Simulation summary

V4Ra3O13 (space group #15) by DFT (r2SCAN) => formation energy from the elements -2.92 eV/atom
BeRh2V (space group #225) by DFT (r2SCAN) => formation energy from the elements -0.53 eV/atom
ErPO4 (space group I41/amd) by DFT (r2SCAN) => formation energy from the elements -3.34 eV/atom; vs measured: formation enthalpy -1985 kJ/mol (powder, 298 K, oxide-melt drop solution calorimetry)
FeCoLa2Sr2O8 (space group #6) by r2SCAN+U => formation energy from the elements -2.81 eV/atom
Os3Ge (space group P4/mmm) by DFT (r2SCAN) => formation energy from the elements 0.29 eV/atom
Zn2SiTe4 (space group #121) by hybrid DFT (HSE06) => formation energy from the elements -0.39 eV/atom
Co7NiSi16 (space group Fm-3m) by DFT (r2SCAN) => formation energy from the elements -0.41 eV/atom
CdLi2Cl4 (space group #74) by DFT (r2SCAN) => formation energy from the elements -1.77 eV/atom
Zr3YN4 (space group #221) by DFT (r2SCAN) => formation energy from the elements -1.92 eV/atom
MnZnGeO4 (space group #62) by r2SCAN+U => formation energy from the elements -1.90 eV/atom
Ca3Al2As4 (space group C2/c) by r2SCAN+rVV10 => formation energy from the elements -1.15 eV/atom
MoV2O8 (space group #35) by r2SCAN+rVV10 => formation energy from the elements -2.31 eV/atom
PbCu3 (space group #194) by DFT (r2SCAN) => formation energy from the elements 0.18 eV/atom
Ga3Zn4La (space group #123) by r2SCAN+rVV10 => formation energy from the elements -0.37 eV/atom
BiW7Ta24 (space group #69) by DFT (r2SCAN) => formation energy from the elements -0.01 eV/atom
TcZn15Sn16As24N8 (space group P1) by DFT (r2SCAN) => formation energy from the elements -0.10 eV/atom